{"formula": "ureyite (NaCrSi2O6)", "xc": "DFT-LDA", "lattice constant a [Å]": 9.501, "cell parameter along the b axis [Å]": 8.573, "unit cell dimension c [Å]": 5.211, "unit-cell angle β [deg]": 107.63, "experiment": "a = 9.572, b = 8.709, c = 5.268 Å (single crystal, single-crystal X-ray diffraction, on the paper's own axes)"}
{"formula": "USi3", "sg": "Pm-3m, #221", "xc": "OFR2", "lattice constant a [Å]": 3.995, "experiment": "a = 4.035 Å (Cu3Au type)"}
{"formula": "α-Sn", "sg": "Fd-3m, #227", "xc": "PBE+D3", "lattice constant a [Å]": 6.572, "experiment": "a = 6.489 Å (α, diamond, below 13 C)"}
{"formula": "pyrochlore Y2Ti2O7", "xc": "r²SCAN+D4", "lattice constant a [Å]": 10.073, "experiment": "a = 10.095 Å (pyrochlore, X-ray diffraction)"}
{"formula": "WCl4", "sg": "C2/m, #12", "xc": "rVV10", "lattice constant a [Å]": 11.709, "cell parameter along the b axis [Å]": 6.526, "unit cell dimension c [Å]": 8.113, "unit-cell angle β [deg]": 131.43, "experiment": "a = 11.782, b = 6.475, c = 8.062 Å (single crystal, single-crystal X-ray diffraction, on the paper's own axes)"}
{"formula": "rock salt AgBr", "xc": "HSE06 hybrid DFT", "lattice constant a [Å]": 5.836, "experiment": "a = 5.774 Å (fcc)"}
{"formula": "γ-CsPbI3", "xc": "LAK", "lattice constant a [Å]": 9.263, "cell parameter along the b axis [Å]": 12.672, "unit cell dimension c [Å]": 8.531, "experiment": "a = 10.45, b = 4.796, c = 17.76 Å (295 K, diffraction, on the paper's own axes)"}
{"formula": "K3Mo10O30", "sg": "C2/m, #12", "xc": "r²SCANh", "lattice constant a [Å]": 18.466, "cell parameter along the b axis [Å]": 7.512, "unit cell dimension c [Å]": 9.992, "unit-cell angle β [deg]": 118.79}
{"formula": "γ′-Fe4N", "sg": "Pm-3m", "xc": "r²SCAN+D4", "lattice constant a [Å]": 3.782, "experiment": "a = 3.789 Å (γ', X-ray diffraction)"}
{"formula": "Zr5Ge3", "sg": "P63/mcm", "xc": "vdW-DF-cx", "lattice constant a [Å]": 8.025, "unit cell dimension c [Å]": 5.560, "experiment": "a = 7.99, c = 5.59 Å (D8_8)"}
{"formula": "γ-Ag2WO4", "sg": "Fd-3m", "xc": "r2SCAN meta-GGA", "lattice constant a [Å]": 9.347, "experiment": "a = 9.35 Å (powder)"}
{"formula": "LaB4", "sg": "P4/mbm, #127", "xc": "revTPSS", "lattice constant a [Å]": 7.280, "unit cell dimension c [Å]": 4.158, "experiment": "a = 7.325, c = 4.181 Å (UB4 type, single crystal, 293 K, X-ray diffraction)"}
{"formula": "Na2Ti2As2O", "sg": "I4/mmm", "xc": "vdW-DF2", "lattice constant a [Å]": 4.153, "unit cell dimension c [Å]": 15.477, "experiment": "a = 4.07, c = 15.288 Å"}
{"formula": "calcite-type NiCO3", "xc": "optB86b-vdW", "lattice constant a [Å]": 4.607, "unit cell dimension c [Å]": 14.599, "experiment": "a = 4.598, c = 14.723 Å (calcite type, 299 K, X-ray diffraction)"}
{"formula": "Ba6SbB3S12", "sg": "P2_1/c, #14", "xc": "PBE0", "lattice constant a [Å]": 12.996, "cell parameter along the b axis [Å]": 21.172, "unit cell dimension c [Å]": 8.515, "unit-cell angle β [deg]": 102.11}
{"formula": "SrHI3O9", "sg": "P2_1/c, #14", "xc": "LAK", "lattice constant a [Å]": 7.153, "cell parameter along the b axis [Å]": 16.143, "unit cell dimension c [Å]": 7.463, "unit-cell angle β [deg]": 92.76}